compound	symmetry	system	method	remark	result	experimental value
orthorhombic ordered Ta0.25Nb0.75N	Pmm2, No. 25	(001) biaxial strain, ε = -1.5%	PET-MAD-S 1.6 (machine-learned potential)	-	E(ε) − E(0) 8.101 meV per atom; mean in-plane stress σ_∥ (positive = tensile) -8.282 GPa	-
tetragonal F4Hf2SSe	P4/mmm, No. 123	shear strain of +3.6% between the [001] and [110] directions	DFT (PBE)	-	computed direct band gap 1.287 eV	-
cubic Ga3Lu	Pm-3m, No. 221	-	DFT (PBEsol)	-	DOS within ~0.2 eV of E_F 0.383 states/eV per atom; average Fermi velocity 7.909 10⁵ m/s; Hill shear modulus 45.67 GPa; E_VRH 115.0 GPa; elastic stiffness constant C11 138.8 GPa; elastic stiffness constant C12 49.73 GPa	-
trigonal TiC (titanium(IV) carbide)	P3m1, No. 156	-	DFT (PBE)	-	DOS within ~0.2 eV of E_F 0.558 states/eV per atom	-
monoclinic GePdPtSi	Pm, No. 6	-	DFT (PBEsol)	-	cell volume per atom 15.4 Å3/atom	-
BiCl3 (bismuth(III) chloride)	-	atomically thin sheet, -0.8% in-plane uniaxial strain perpendicular to the shortest lattice vector	revPBE	-	electron effective mass 0.83 m₀	-
hexagonal Ga3N8V3	P-6, No. 174	-	DFT (PBEsol)	-	lattice constant a 8.137 Å; c 3.136 Å; crystal density 4.378 g/cm^3; mean nearest-neighbor separation 1.790 Å	-
monoclinic ordered W0.5Mo0.5	P2/m, No. 10	-	DFT-LDA	-	DOS within ~0.2 eV of E_F 0.531 states/eV per atom	-
monoclinic Co2IrNiSi8	C2/m, No. 12	-	DFT (PBEsol)	-	DOS within ~0.4 eV of E_F 0.283 states/eV per atom	-
monoclinic B2NP	Cm, No. 8	-	revPBE	doubtful: it includes the strain energy of another functional's geometry	energy relative to the R3m ordering -14.92 meV per atom	-
rutile hafnium dioxide	-	initially in the rutile phase	r2SCAN meta-GGA	-	cell volume per atom 12.4 Å3/atom	HfO2 (P21/c): volume = 11.53 Å³/atom (diffraction)
trigonal Al2AsGa2N3	P3m1, No. 156	shear strain of +1.2% between the [0001] and [1-100] directions	DFT (PBE)	-	computed VBM–CBM gap 0.00 eV	-
orthorhombic Bi3In4Sb	Pmma, No. 51	ordered Pmma structure with 50% unlike-atom pairs	HSE06 hybrid DFT	doubtful: it includes the strain energy of another functional's geometry	ΔE relative to the Pmma ordered structure (25% unlike pairs) 9.000 meV per atom	-
monoclinic ordered Ge0.25Si0.75O2	C2, No. 5	+2% (001) biaxial strain, out-of-plane dimension fixed	DFT (PBEsol)	-	computed direct band gap 4.720 eV	-
4H-zinc(II) sulfide	-	(10-10) biaxial strain, ε = +0.8%	PET-OMat-S+D3(BJ) (machine-learned potential)	-	E(ε) − E(0) 0.997 meV per atom; mean in-plane stress σ_∥ (positive = tensile) 1.044 GPa	-
α-HgI2	P42/nmc	-	LDA (VWN)	-	hole effective mass m_h* harmonically averaged over directions 0.418 m₀	HgI2 (phase not stated): hole mass = 1.55 m_e (along c, polaron mass, at 5 K or lower, cyclotron resonance)
trigonal Au6BiIn2Pd	P3m1, No. 156	-	MACE-MPA-0 (machine-learned potential)	without LO-TO splitting	highest-frequency Γ mode without LO–TO splitting 139 1/cm	-
trigonal Hf2InS3	P-3m1, No. 164	-	PET-OMat-S (machine-learned potential)	-	E_form -1.17 eV/atom	-
SSeZr	-	atomically thin sheet	HSEsol	-	computed VBM–CBM gap 1.28 eV	-
cubic ordered Mg0.75Cd0.25O	Pm-3m, No. 221	-	DFT (PBE)	-	computed direct band gap 2.855 eV	-
Ge4Si3	R3m	-3.6% biaxial strain in the (0001) plane	DFT (PBEsol)	-	cell volume per atom 20.3 Å3/atom	-
monoclinic As4LiNaSn4	P2/m, No. 10	+1.6% (001) biaxial strain, out-of-plane dimension fixed	SCAN	-	computed VBM–CBM gap 0.00 eV	-
Li2BeSiO4	Pc	-	rSCAN	-	computed direct band gap 7.099 eV	-
TlInS2	I4/mcm	on the lattice of TlInSe2	SevenNet-l3i5 (machine-learned potential)	without LO-TO splitting	highest-frequency Γ mode without LO–TO splitting 288 1/cm	-
monoclinic Hg2Pb2SSe3	Pm, No. 6	-	PBE+SOC	-	electron effective mass 0.14 m₀	-
NaYF4	R-3m	+0.5% uniaxial strain along [0001]	HSE06 hybrid DFT	-	computed VBM–CBM gap 8.83 eV	-
tetragonal Cu2K3O2Rb3	P-4m2, No. 115	-	SevenNet-0 (machine-learned potential)	-	elastic stiffness constant C44 9.79 GPa	-
AlPO4	I-4	-0.75% biaxial strain in the (001) plane	DFT (PBEsol)	-	lowest zone-center optical phonon frequency (negative if imaginary) 121.1 1/cm	-
wurtzite aluminum monophosphide	P6_3mc, No. 186	(11-20) biaxial strain, ε = -1.2%	r2SCAN meta-GGA	-	lowest zone-center optical phonon frequency (negative if imaginary) 108.1 1/cm	-
rhombohedral ordered Cd0.2Zn0.8S	R3m, No. 160	-	Stillinger-Weber (force field)	without LO-TO splitting	highest-frequency Γ mode without LO–TO splitting 463 1/cm	-
cubic Fe3Si (triiron silicide)	Pm-3n, No. 223	-	PET-OMat-S (machine-learned potential)	-	cell volume per atom 11.4 Å3/atom	Fe3Si (Fm-3m): volume = 11.34 Å³/atom (diffraction)
trigonal ordered Cd0.5Hg0.5Se	P3m1, No. 156	+2.4% strain applied along the [1-100] axis	Stillinger-Weber (force field)	-	E(ε) − E(0) 3.287 meV per atom; uniaxial stress σ (positive in tension) 1.581 GPa	-